Calculated properties

Compound	Space group	expt.	Method	Result
marcasite-type RuAs2	Pnnm	-	rVV10	formation enthalpy -0.30 eV per atom
θ-Fe4Al13	C2/m	-	r2SCAN+rVV10	longitudinal velocity of sound 7.83 km/s; transverse sound velocity 4.67 km/s; characteristic Debye temperature Θ 636 K
thallium mercury selenide Tl2Hg3Se4	C2/c, monoclinic	-	r2SCAN+D4	formation enthalpy -0.34 eV per atom
orthorhombic potassium thioantimonate	-	a = 10.712, b = 11.289, c = 7.705 Å (diffraction, on the paper's own axes)	AM05	a-axis length 10.788 Å; b 11.481 Å; lattice constant c 7.760 Å
auricupride (Cu3Au)	-	C11 190.7 GPa (fcc, single crystal, ordered), C12 138.3 GPa (single crystal); Cu3Au (fcc, Fm-3m): Young's modulus 114.74 GPa (polycrystal)	HSE06+D3	isotropic shear modulus 57.0 GPa; effective isotropic Young modulus Y 154 GPa; isotropic transverse contraction ratio 0.348; C11 205 GPa; C12 150 GPa; C13 150 GPa
Ba2CuTeO6	C2/m	-	revTPSS	computed Eg (direct) 0.70 eV
titanium aluminum carbide 312	P63/mmc, hexagonal	longitudinal speed of sound 8.88 km/s (polycrystal, ultrasonic pulse-echo), transverse speed of sound 5.44 km/s (polycrystal, ultrasonic pulse-echo), Debye temperature 758 K (312 MAX phase, from elastic constants)	DFT-PBE	longitudinal velocity of sound 8.82 km/s; transverse sound velocity 5.50 km/s; characteristic Debye temperature Θ 771 K
chalcopyrite copper gallium telluride	-	-	DFT-r2SCAN	isotropic shear modulus 28.1 GPa; isotropic transverse contraction ratio 0.282; C11 79.5 GPa; C12 42.7 GPa; C13 43.0 GPa; C33 79.4 GPa
europium gold antimonide EuAuSb	P63/mmc, hexagonal	a = 4.669, c = 8.486 Å	PBE+D3	a-axis length 4.702 Å; lattice constant c 7.978 Å
CsInCl3	I4/m	-	r2SCAN0	formation enthalpy -1.76 eV per atom
chalcopyrite silver aluminium selenide	I-42d, tetragonal	a = 5.968, c = 10.77 Å (chalcopyrite, 298 K)	DFT-PBEsol	a-axis length 5.913 Å; lattice constant c 11.020 Å
manganese bismuth telluride	R-3m, rhombohedral	-	r2SCAN+D4	bulk elastic modulus 30 GPa